rock-salt TiN (Fm-3m), H substituting for N, 1 in 16 | PET-MAD-S 1.6 (machine-learned potential) | ΔE_sub: 2.61 eV
Mo4Te3SSe4, sheet | HSE06@PBE (remark: doubtful) | E_vac − E_VBM: 5.06 eV
Mg₄SnGeSi₂N₈ (P1) | LDA | cell volume per atom: 11.6 Å3/atom
Sc₃InN₄ (Cmmm), carbon-on-nitrogen substitution (CN) (next to 2 In and 4 Sc), sublattice concentration 1/16 | LDA (remark: doubtful: the moment doesn't fit the electron count, so bands are partly filled on this k-mesh) | total spin magnetic moment of the cell: 0.672 μ_B | max. atomic spin moment m_s: 0.182 μ_B
aluminum antimonide, (110)-oriented film, around 13 angstroms thick, outermost antimony swapped out for nitrogen | PBEsol | average distance from each atom to its closest neighbor: 2.332 Å | thickness d from the bottommost to the topmost atom: 8.972 Å | distance from a substituted site to the nearest host atom in the film: 1.844 Å
Hf₂Zr₃SiCN₃ (Imm2) | vdW-DF-C09 | electronic density of states near the Fermi level (within about 0.4 eV): 0.305 states/eV per atom
Ca₃Ag₃P₂As (P31m), neutral silver vacancy (VAg), 27-atom supercell | PBEsol+D3(BJ) | calculated energy gap between occupied and unoccupied states: 0.000 eV
AuSn₂ (Fm3̄m), (111)-oriented surface, slab thickness = 7.7 Å | LDA | average distance from each atom to its closest neighbor: 2.825 Å | slab thickness d between the centres of the outermost atoms: 5.690 Å | minimum interatomic distance: 2.774 Å
rhombohedral perovskite LAO | LDA | cell volume per atom: 10.6 Å3/atom [lab value: volume = 11.05 Å³/atom (diffraction)]
Sn₂PtSSe₅ (Cm), two-dimensional crystal, 2-layer slab | PBE | calculated bandgap energy: 0.78 eV
Al2AsPO8 (P222), neutral O vacancy (next to 1 Al and 1 As), 24-atom cell, from the pure elements | r²SCAN (remark: doubtful: it includes the strain energy of another functional's geometry) | formation energy E_f: 0.31 eV
sodium trivanadate (P2₁/m), neutral oxygen self-interstitial (Oᵢ), 48-atom cell, μ_i = μ_i(pure element) | PBEsol | formation energy E_f: 0.71 eV
ScAuGe (P63mc), (11-20) surface, 8.7 Å film | WC (remark: doubtful: it includes the strain energy of another functional's geometry) | surface energy γ: 1.57 J/m2
indium(III) phosphide, (110)-oriented film, around 10 angstroms thick, outermost indium swapped out for boron | PBE | average distance from each atom to its closest neighbor: 2.382 Å | thickness d from the bottommost to the topmost atom: 7.186 Å | distance from a substituted site to the nearest host atom in the film: 2.023 Å
Ge₂SeTe (P2₁/m) | rev-vdW-DF2 | calculated min. direct gap: 0.299 eV
CrFeTe2 (Imm2), (010) surface, 11.4 Å film | LDA (remark: doubtful: it includes the strain energy of another functional's geometry) | surface energy γ: 1.08 J/m2
chalcopyrite magnesium germanium phosphide, (110)-oriented surface, slab thickness = 8.2 Å | HSE06@PBE | calculated bandgap energy: 1.77 eV [lab value: bulk MgGeP2 (sphalerite, F-43m): band gap = 2.0 eV]
CsCl-type cobalt aluminide, neutral aluminum-on-cobalt antisite (AlCo), Al-rich case, periodic cell with 32 atoms | PBE | formation energy E_f: 0.64 eV
Cd₂AsI (P3m1) | HSE06 | calculated bandgap energy: 0.53 eV
SnSiO4 (Cmmm), (010) surface, 12.9 Å film | PBE+D3(BJ) | conduction band minimum below the vacuum level: 5.67 eV
Nb₄CNS₂ (P3̄m1), (112̄0)-oriented surface, slab thickness = 8.3 Å | MACE-MPA-0 (machine-learned potential) | surface energy γ: 1.42 J/m2
CrPd₃Co₂O₆ (C2/m), (010)-oriented surface, slab thickness = 12.8 Å | LDA | magnetic moment: 0.32 μ_B/atom
Cd₂HgZnTe₄ (P3m1), arsenic-on-tellurium substitution (AsTe) (next to 3 Hg and 1 Zn), sublattice concentration 1/16 | PBEsol | ΔE_sub: 0.86 eV
SiAl2 (P-3m1), (10-10) surface, 22.2 Å film | PBE | work function φ: 4.19 eV